## rhombohedral TiNbC$_{2}$ (R-3m)
r2SCAN results
volumetric mass density: 6.380 g/cm³
mean nearest-neighbour (NN) spacing: 2.198 angstrom
cell length a: 3.121 angstrom
lattice constant c: 15.25 angstrom
average distance from the Nb site to its 6 nearest neighbors: 2.221 angstrom

## rutile-type ruthenium(IV) oxide, [001] axis strained uniaxially by -1%
SevenNet-l3i5 (machine-learned potential) results
cell volume per atom: 10.8 A^3/atom
lab value: unstrained RuO2 (P42/mnm): volume = 10.45 Å³/atom (diffraction)

## Cu3Au-type ScPt$_{3}$
PBEsol results
cell length a: 3.953 angstrom
volumetric mass density: 16.95 g/cm³
mean nearest-neighbour (NN) spacing: 2.795 angstrom
shortest Pt–neighbor distance in the first coordination shell: 2.795 angstrom
distance from platinum to the furthest atom in its first coordination sphere: 2.795 angstrom
lab value: a = 3.958 Å (ordered Cu3Au type)

## trigonal ordered Ge$_{0.25}$Si$_{0.75}$ (P3m1), [0001] axis strained uniaxially by -0.5%
r2SCAN results
hole eff. mass (directional harmonic avg.): 0.215 m_0
elastic strain energy: 0.355 meV atom⁻¹
tension-positive uniaxial stress: -1.057 GPa

## cubic WPtSi (F-43m)
RPBE results
cell volume per atom: 17.6 A^3/atom

## WC-type niobium nitride, at a pressure of 4.5 GPa
PET-OMat-S (machine-learned potential) results
cell volume per atom: 11.0 A^3/atom
lab value: NbN (P-6m2) at ambient pressure: volume = 10.44 Å³/atom (diffraction)

## trigonal NiTi$_{2}$ (P-3m1)
PBEsol results
remark: without LO-TO splitting
highest optical phonon frequency at Γ: 285 1/cm

## rhombohedral NiAl (nickel monoaluminide) (R-3m)
PBEsol results
volumetric mass density: 5.635 g/cm³
mean nearest-neighbour (NN) spacing: 2.417 angstrom
cell length a: 2.706 angstrom
lattice constant c: 23.89 angstrom
average distance from the Ni site to its 12 nearest neighbors: 2.579 angstrom
lab value: NiAl (Pm-3m): density = 6.05 g/cm³